Within DFT (PBEsol), the tantalum vanadium oxide TaVO₅ (space group Pm) is found to have a volume of 12.3 Å³ per atom. In experiments on TaVO5 (Pnma), the volume is 16.19 Å³/atom (diffraction).